tetragonal Sr₄Sb₂O (I4mm, tetragonal), under uniaxial strain of -1% in the [001] direction; PBEsol (remark: doubtful); mean electronic dielectric constant ε_∞: 8.752; n_∞ (orientational average): 2.958
LiGaTe2 (P-4m2); PBEsol (remark: doubtful); mean electronic dielectric constant ε_∞: 8.170; n_∞ (orientational average): 2.858
tetragonal Rb₂BaMgSb₂ (P4̄m2, tetragonal); AK13; mean electronic dielectric constant ε_∞: 5.572; n_∞ (orientational average): 2.361
monoclinic CuAlSTe (Cc, monoclinic), biaxial ε_∥ = +2%, (001) plane; PBEsol (remark: doubtful); mean electronic dielectric constant ε_∞: 8.848; n_∞ (orientational average): 2.975
Pb2O3 (P21/c), at 12 GPa; PBEsol (remark: doubtful); mean electronic dielectric constant ε_∞: 7.947; n_∞ (orientational average): 2.819
monoclinic K₄SnPbSe₂Te₂ (Pm, monoclinic); r2SCAN; mean electronic dielectric constant ε_∞: 5.293; n_∞ (orientational average): 2.301
CsBrCl2 (R-3m); LDA; mean electronic dielectric constant ε_∞: 3.371; n_∞ (orientational average): 1.836; birefringence (n_e − n_o): 0.564
HP-bismuth sesquioxide, biaxial ε_∥ = -1.6%, (0001) plane; r²SCAN+D4; mean electronic dielectric constant ε_∞: 6.609; n_∞ (orientational average): 2.571; birefringence (n_e − n_o): 0.021; vs experiment: unstrained Bi2O3 (α (bismite), P21/c): refractive index 2.42 (at 589 nm)
zinc-blende aluminum monophosphide; PBEsol; mean electronic dielectric constant ε_∞: 8.305; κ_l,avg (300 K): 82.68 W/(m·K); mean phonon thermal conductivity κ_ph at 300 K, excluding phonon-isotope scattering: 82.68 W/(m·K); n_∞ (orientational average): 2.882; birefringence (n_e − n_o): 0.000; vs experiment: electronic permittivity 7.5 (sphalerite, derived from refractive index measurements), thermal conductivity 92 W/(m K) (sphalerite, 300 K), refractive index 3 (zincblende, 298 K)
CsRbK4Te2H2 (I4/mmm); PBEsol; mean electronic dielectric constant ε_∞: 4.077; n_∞ (orientational average): 2.019; birefringence (n_e − n_o): 0.003; wavenumber of the lowest-lying optical phonon at the Brillouin zone centre (negative if imaginary): -25.30 1/cm
orthorhombic Al₂SiO₅ (Cmcm, orthorhombic); r2SCAN; mean electronic dielectric constant ε_∞: 2.947; n_∞ (orientational average): 1.717; vs experiment: Al2SiO5 (orthorhombic): refractive index 1.66 (at 589 nm)
monoclinic AlGa₂P₂Sb (Cm, monoclinic), biaxial ε_∥ = +2%, (100) plane; PBEsol (remark: doubtful); mean electronic dielectric constant ε_∞: 12.22; n_∞ (orientational average): 3.495
zinc-blende cadmium monosulfide, under uniaxial strain of +2.4% in the [111] direction; r²SCAN+D4; mean electronic dielectric constant ε_∞: 5.518; n_∞ (orientational average): 2.349; vs experiment: unstrained CdS (hawleyite, F-43m): refractive index 2.5 (at 589 nm); unstrained CdS (zincblende, F-43m): electronic permittivity 5.27
Sc4InAlN6 (Amm2); PBEsol (remark: doubtful); mean electronic dielectric constant ε_∞: 10.33; n_∞ (orientational average): 3.213
rhombohedral Zr₂Pt₂PbSn (R3m, rhombohedral); r2SCAN (remark: doubtful); mean electronic dielectric constant ε_∞: 16.85; n_∞ (orientational average): 4.105
Cd4SeS3 (Amm2); r2SCAN; mean electronic dielectric constant ε_∞: 5.394; n_∞ (orientational average): 2.323; vs experiment: CdSe0.25S0.75 (alloy, P63mc): refractive index 2.32 (film, transmission)